Calculations on tin thiohypodiphosphate [Pc] (on the r2SCAN structure) with r2SCANh yield a calculated smallest direct gap of 2.97 eV.

With DFT (PBE), we obtain for NbNi3 [Pmmn] a volume per atom of 12.4 Å^3/atom. Measurements on it find a volume of 12.44 Å³/atom (diffraction).

With optB88-vdW, we obtain for EuIrGe3 [I4mm] a site-resolved spin magnetic moment of Eu of 6.71 Bohr magnetons.

With DFT (r2SCAN), we obtain for spinel tin nitride a compression modulus of 187 GPa. In the lab, Sn3N4 (Fd-3m) shows a bulk modulus of 149 GPa (γ, spinel, equation of state).